Computed values

DFT (r2SCAN) run on Hf3O5 (space group C2/c, No. 15), same cell size and shape as Ti3O5 (remark: doubtful: the average over energy may be far from the value at the Fermi level itself, and can even change the other way) finished: N(E) within ~0.4 eV of E_F = 0.249 states/eV per atom
DFT (r2SCAN) run on AgSnSb (space group F-43m, No. 216) finished: atomic volume = 26.3 Å3/atom
hybrid DFT (HSE06) run on FeWP2 (space group P-6m2, No. 187) finished: theoretical band gap = 0.00 eV
DFT (r2SCAN) run on W3Sn (space group Pm-3n, No. 223) finished: atomic volume = 16.7 Å3/atom
DFT (PBEsol) run on HfCuIn (space group P-62m, No. 189) finished: N(E) within ~0.2 eV of E_F = 0.352 states/eV per atom
DFT (r2SCAN) run on PtNiAl2 (space group P4/mmm, No. 123) finished: atomic volume = 13.1 Å3/atom
sX-LDA run on C10H10Br2N2Pd (space group C2/m) finished: theoretical band gap = 3.18 eV
PET-OMat-S (machine-learned potential) run on CrMoP2 (space group P-6m2, No. 187), ordering with P-6m2 symmetry, 6% of pairs unlike finished: ΔH_f = -0.54 eV per atom
vdW-DF-cx run on MgCd3Ga5 (space group Fmm2, No. 42), strained +3.6% in shear between [100] and [001] finished: N(E) within ~0.2 eV of E_F = 0.362 states/eV per atom
HSE06+BSE run on SO2 (sulfur dioxide) (space group P21, No. 4), at 1 GPa finished: binding energy of the first direct exciton = 3.395 eV, lowest optically allowed excitonic transition energy = 1.439 eV
DD-r2SCANH run on LuAlH6 (space group R-3m), at 4 GPa finished: theoretical direct band gap = 4.049 eV
DFT (PBEsol) run on Pu5Si3 (space group I4/mcm) finished: N(E) within ~0.4 eV of E_F = 2.812 states/eV per atom, spin polarisation near the Fermi level = 76.22 %, isotropic shear modulus μ (Hill approximation) = 14.59 GPa, Hill Young's modulus E_H = 40.89 GPa, elastic modulus C11 = 120.0 GPa, elastic modulus C12 = 62.93 GPa
hybrid DFT (HSE06) run on CuInTe2 (copper indium telluride) (space group I-42d, No. 122), -2.25% axial strain in the [001] direction finished: atomic volume = 30.4 Å3/atom [experimental value: unstrained CuInTe2 (I-42d): volume 29.33 Å³/atom (diffraction)]
MS0 run on Ba2LuWO6 (space group I4/mmm, No. 139) finished: N(E) within ~0.4 eV of E_F = 0.324 states/eV per atom
OFR2 run on K2TiFCl4 (space group P4/mmm, No. 123) finished: largest on-site spin moment = 0.859 Bohr magnetons
rev-vdW-DF2 run on YRuZn4 (space group F-43m, No. 216) (remark: doubtful: it includes the strain energy of another functional's geometry) finished: ΔH_f = -0.29 eV per atom
HSE06+D3 run on C10H8N2S2 (space group P21/c, No. 14), at 1 GPa finished: theoretical band gap = 3.61 eV
DFT (r2SCAN) run on RhCoAl2 (space group Fm-3m, No. 225) finished: atomic volume = 12.3 Å3/atom
DFT (PBEsol) run on CoCu2Sn4 (space group C2/m, No. 12) finished: lowest ω_opt(Γ) (< 0 if imaginary) = 79.41 cm⁻¹
DFT-LDA run on CrPt2In (space group P4/mmm, No. 123), ε_biax = +2.4% in the (001) plane finished: largest on-site spin moment = 3.412 Bohr magnetons
DFT-LDA run on Pb2CdBeTe4 (space group P3m1, No. 156) finished: electron effective mass = 0.59 m_0
hybrid DFT (HSE06) run on NaIn4I5 (space group R-3m), +3.6% biaxial strain in the (0001) plane finished: theoretical direct band gap = 2.142 eV
r2SCAN+rVV10 run on VNi2 (space group I4/mmm, No. 139) finished: ΔH_f = -0.20 eV per atom
PET-OMat-S (machine-learned potential) run on Ag3BiSe4 (space group I-42m, No. 121) finished: elastic modulus C44 = 13.83 GPa, isotropic Poisson ratio (VRH) = 0.403, isotropic aggregate V_P = 3.055 km/s, transverse elastic wave velocity in the polycrystal = 1.234 km/s, θ_D from the mean sound velocity = 135.2 K